Calculations on wurtzite CdS (space group No. 186) (uniaxial strain ∥ [11̄00]: -1.5%) with PBEsol0 yield a calculated Eg^dir of 2.429 eV. Measurements on unstrained CdS (wurtzite, P63mc) find a band gap of 2.42 eV (at Γ).
With MVS, we obtain for Ca5B3O9F (space group Cm) (-1.5% uniaxial strain along [010]) a calculated Eg^dir of 5.216 eV.
Calculations on AlInPAs (space group No. 25) with DFT (PBEsol) yield a calculated Eg^dir of 1.028 eV.
With DD-r2SCANH, we obtain for CaMgAsCl (space group R-3m) a calculated Eg^dir of 4.166 eV.
With HSE06 hybrid DFT, we obtain for ZnCdSe₂ (space group No. 8) a calculated Eg^dir of 1.785 eV. In experiments on ZnCdSe2 (alloy, F-43m), the band gap is 2.1 eV (experimental value quoted from Adachi's 2009 compilation).
Calculations on Ga₂InP₃ (space group No. 20) (lattice parameters set to InGa₂As₃ values) with HSE06 hybrid DFT yield a calculated Eg^dir of 1.297 eV.
With GLLB-SC, we obtain for Sr₂AsI (space group No. 166) (uniaxial strain ∥ [11̄00]: +3%) a calculated Eg^dir of 3.326 eV.
Calculations on Cd2SnSiP4 (space group I-4) (+2.4% biaxial strain in the (110) plane) with HSE06 hybrid DFT yield a calculated Eg^dir of 1.665 eV.
Calculations on Au₂Na₄PSb (space group No. 38) with r2SCAN meta-GGA yield a calculated Eg^dir of 0.556 eV.
With r2SCAN meta-GGA, we obtain for CaZrPbO5 (space group P-1) (+1.2% uniaxial strain along [100]) a calculated Eg^dir of 2.094 eV.
With GW (G0W0@PBEsol), we obtain for InAlSb2 (space group P3m1) a calculated Eg^dir of 0.917 eV.
With HISS, we obtain for Li2PbGeS3Se (space group Cm) (+2% biaxial strain in the (010) plane, other dimensions held) a calculated Eg^dir of 3.327 eV.
Calculations on IrKS₂ (space group No. 160) (uniaxial strain ∥ [0001]: +1.5%) with SOGGA11-X yield a calculated Eg^dir of 4.484 eV, an E_strain of 1.381 meV atom⁻¹ and a σ (uniaxial, tension positive) of 1.413 GPa.
With DFT-LDA, we obtain for LaAgO₂ (space group No. 194) a calculated Eg^dir of 1.742 eV.
Calculations on Zn3STe2 (space group Imm2) with AM05 yield a calculated Eg^dir of 1.071 eV.
Calculations on Cu₂LiKBr₄ (space group No. 23) (uniaxial strain ∥ [010]: +1%) with r2SCAN meta-GGA yield a calculated Eg^dir of 3.024 eV.
With HSE06 hybrid DFT, we obtain for HgCd2SSe2 (space group P3m1) (on the lattice of HgZn2SSe2) a calculated Eg^dir of 1.098 eV.
With HSEsol, we obtain for SiC (space group No. 156) ((112̄0) in-plane biaxial strain of +3%, no out-of-plane cell relaxation) a calculated Eg^dir of 3.642 eV, an E_strain of 33.82 meV atom⁻¹ and a direction-averaged in-plane stress σip (positive for tension) of 16.73 GPa. Measurements on unstrained SiC (3C, F-43m) find a smallest direct gap of 5.8 eV (X5v-X1c critical point transition, assigned with band calculation, reflectivity).
With HSE06 hybrid DFT, we obtain for GaAlSrB₂O₇ (space group No. 146) (biaxially strained by +1.5% in the (0001) plane) a calculated Eg^dir of 6.062 eV, an E_strain of 3.731 meV atom⁻¹ and a direction-averaged in-plane stress σip (positive for tension) of 2.783 GPa.
With r2SCAN meta-GGA, we obtain for MgGa2GeN4 (space group I-42m) a calculated Eg^dir of 2.616 eV.
With evGW0@r2SCAN, we obtain for Ca4Zn2SbAsBi2 (space group Cm) a calculated Eg^dir of 0.896 eV.
Calculations on CuK₄RbSb₂ (space group No. 166) with vdW-DF3-opt1 yield a calculated Eg^dir of 1.178 eV.
With GW (G0W0@HSE06), we obtain for Al₂BP₃ (space group No. 156) a calculated Eg^dir of 2.457 eV.
Calculations on CuAgSr₂S₄ (space group No. 12) with r2SCAN0+SOC yield a calculated Eg^dir of 2.061 eV.